First-principles data

- 1T-CrSe2: r²SCAN+rVV10 magnetic moment 0.8 μB per atom
- Tl2MnSnSe4 (I-42m), with the lattice vectors of Tl2MnSnTe4: DFT (LDA) magnetic moment 0.0 μB per atom
- Mn3Ga (Fm-3m): DFT-PBEsol magnetic moment 0.0 μB per atom; vs measured: Mn3Ga (cubic D0_3, Fm-3m): saturation moment per atom = 0.133 μB (film, 300 K, on V-buffered MgO, possible atomic disorder)
- MoPt2Ni (P4/mmm): r²SCAN+rVV10 magnetic moment 0.5 μB per atom
- Ag2RuBr6 (Fm-3m): DFT (r2SCAN) (remark: not the ground state) magnetic moment 0.2 μB per atom
- GdTaO4 (P2/c): optB86b-vdW+U magnetic moment 1.2 μB per atom; vs measured: GdTaO4 (C2/c): saturation moment per atom = 1.147 μB (powder, saturating magnetisation at 2 K and 9 T)
- MgMnP (P4/nmm): hybrid DFT (HSE06) magnetic moment 1.3 μB per atom
- Cu2FeI4 (I-42m): DFT (r2SCAN) magnetic moment 0.0 μB per atom
- MoPbO2 (C2/m): r²SCAN+rVV10 magnetic moment 0.0 μB per atom
- MnBeZn2O4 (I-42m): r²SCAN+rVV10 magnetic moment 0.6 μB per atom
- Fe6SiGe2 (P-62m): DFT (r2SCAN) magnetic moment 1.5 μB per atom
- wolframite-type NiMoO4 (P2/c), +2% biaxial strain in the (010) plane: hybrid DFT (HSE06) (remark: not the ground state) magnetic moment 0.3 μB per atom
- Heusler TiCo2Ge, under biaxial strain of -1% in the (110) plane: DFT-PBEsol magnetic moment 0.5 μB per atom; vs measured: unstrained TiCo2Ge (Fm-3m): saturation moment per atom = 0.5 μB (low temperature compared to Tc, SQUID magnetometry)
- CsErS2 (R-3m): DFT-PBEsol magnetic moment 0.8 μB per atom
- Mg2Mn2Ti (I4/mmm): r²SCAN+SOC (remark: doubtful) magnetic moment 1.1 μB per atom
- FePdCu2 (P4mm): DFT-PBEsol magnetic moment 0.8 μB per atom
- MnPbO3 (R-3): optB88-vdW magnetic moment 0.0 μB per atom
- CoPd3 (P4/mmm), under biaxial strain of -2% in the (001) plane: PBEsol+SOC magnetic moment 0.7 μB per atom; vs measured: unstrained CoPd3 (phase not stated): saturation moment per atom = 0.85 μB (extrapolated to 0 K and infinite field, magnetic induction)
- Ta2MoVS8 (Pmm2): rVV10 magnetic moment 0.1 μB per atom
- Sr2Cu2CoO2S2 (I4/mmm): hybrid DFT (HSE06) magnetic moment 0.3 μB per atom
- RuPdNi2 (P4/mmm), on the lattice of MnPdNi2: DFT (LDA) magnetic moment 0.0 μB per atom
- K2Ti2F4BrCl3 (I4mm): DFT (r2SCAN) magnetic moment 0.2 μB per atom
- Sr4CoCuAg2N2 (I4/mmm): BEEF-vdW magnetic moment 0.1 μB per atom
- KFeO3 (R3): M05-2X magnetic moment 0.0 μB per atom